compound; space group; system; functional; remark; result; experiment
LiHf₂Rh₄In; R3̄m, #166; neutral antisite Hf on the Li sublattice, 32-atom supercell; PBEsol; doubtful; D(E) averaged from about 0.4 eV below to about 0.4 eV above EF 0.429 states/eV per atom; -
ordered Ga₀.₂₅Al₀.₇₅N; Pm, #6; Sc substituting for Al (site 2 of 6), 1 out of 12; PBEsol; -; "cell length a 5.061 angstrom; unit-cell edge length b 3.156 angstrom; c lattice constant 10.93 angstrom; average distance from the dopant site to its 4 nearest neighbors 2.042 angstrom; relative change in mean atomic volume 2.043 %"; -
Mg3NP; Pnma; neutral H interstitial, 40-atom cell, from the pure elements; PET-OMat-S (machine-learned potential); -; formation energy E_f 1.2 eV; -
silica; I4̄, #82; (1 1 0) surface, 6.3 Å thin film; PBE; -; surface energy γ 1.6 J m⁻²; SiO2 (amorphous): mean surface energy = 0.26 J/m² (296 K, total surface energy, anhydrous, heat of solution)
BiSb₃SeTe₅; Cm, #8; -; PET-OMat-S+D3(BJ) (machine-learned potential); -; cell volume per atom 31 Å³ per atom; -
ordered In₀.₄Al₀.₆As; Imm2, #44; (1 0 0) surface, 4.1 Å thin film; PBE0@PBE; -; E_vac − E_CBM 3.1 eV; -
β-silicon nitride; -; B substituting for Si, 1 out of 12; PBE; doubtful: the moment doesn't fit the electron count, so bands are partly filled on this k-mesh; "computed largest spacing between adjacent energy levels near the Fermi level 4.125 eV; computed energy separation between the highest filled and lowest empty states 0.000 eV"; undoped Si3N4 (amorphous): band gap = 5.0 eV (approximate value)
MnFeB₂; Pmn2₁, #31; (1 0 0) surface, 4.4 Å thin film; PBEsol; -; "D(E) averaged from about 0.2 eV below to about 0.2 eV above EF 0.629 states/eV per atom; spin polarization around the Fermi energy -54.94 %; maximum local spin moment 2.300 Bohr magnetons"; -
gallium phosphide; -; (1 1 0) surface, 9.6 Å thin film; WC; -; computed direct band gap 1.615 eV; bulk GaP (F-43m): smallest direct gap = 2.78 eV (298 K, at zone centre)
Ge2Sc2Se2Te3; Cm; (010) surface, 8.5 Å film; PBEsol; -; ionisation energy 4.7 eV; -
ordered W₀.₅Mo₀.₅Se₂; C2/m, #12; 2D sheet, 1 monolayer; PBE+D3(BJ); -; E_vac − E_CBM 3.7 eV; -
zinc blende tin carbide; -; (1 1 0) surface, 10.8 Å layer with hydrogen surface passivation; MS2; -; ionisation energy 4.6 eV; -
L10 AgPd; -; -; PBEsol; -; cell volume per atom 15 Å³ per atom; -
Mg4GeSnO8; P3m1; -; PBE; -; "computed largest spacing between adjacent energy levels near the Fermi level 2.559 eV; computed energy separation between the highest filled and lowest empty states 2.559 eV"; -
Ba₃Sr₃Pb₂O₂; P4̄m2, #115; -; r2SCAN; -; computed energy separation between the highest filled and lowest empty states 0.043 eV; -
Sn₂GeSiO₈; Cmm2, #35; neutral native O interstitial, relative to the pure elements, supercell of 24 atoms; LDA; -; formation energy E_f 2.5 eV; -
SnC3Si12; I-4m2; -; r2SCAN; -; ΔEf 0.3 eV atom⁻¹; -
NbW₃C₄; Pm3̄m, #221; -; PBEsol; -; ΔEf 0.0 eV atom⁻¹; -
ordered PbS₀.₅Se₀.₅; P2/m, #10; (1 1 0) surface, 3.7 Å thin film; PBEsol; -; "average nearest-neighbor distance ⟨dNN⟩ 2.673 angstrom; geometric slab thickness excluding atomic radii 3.135 angstrom; shortest interatomic distance 2.547 angstrom"; -
Fe₂CoPd; P4/mmm, #123; -; SevenNet-0 (machine-learned potential); without LO-TO splitting; maximum zone-center phonon frequency (no LO-TO splitting) 249 cm⁻¹; -
Nb₃VN₄; P6̄m2, #187; (112̄0) surface, 4.4 Å thin film; PBE; -; work function φ 3.8 eV; -
Ti₂TaNbSi₄; Pmm2, #25; -; PBE; -; D(E) averaged from about 0.4 eV below to about 0.4 eV above EF 0.509 states/eV per atom; -
α-V2O5; Pmmn; sheet, 2 layers; HSE06; -; computed direct band gap 3.657 eV; bulk V2O5 (Pmmn): smallest direct gap = 2.3 eV (powder, diffuse reflectance)
Pb₃S₂Se; P3̄m1, #164; (112̄0) surface, 6.3 Å thin film; BLYP; -; work function φ 4.0 eV; -